Calculated properties

[GW (G₀W₀@PBE)] wurtzite aluminum antimonide: calculated direct band gap = 1.561 eV [measured: AlSb (F-43m): smallest direct gap = 2.15 eV]
[HSE06] tin phosphide (Sn3P4) (P6_3/m) (remark: doubtful: the step to a band edge, which was taken from another method's bands, may not hold here): calculated E_gap = 0.0 eV
[r2SCAN] Co-Ni compound Co2Ni (Cm): volume per atom = 11 Å3/atom
[HSE06] ZB gallium arsenide: calculated E_gap = 1.5 eV [measured: band gap = 1.42 eV (zincblende, 297 K, earlier measurement quoted from literature)]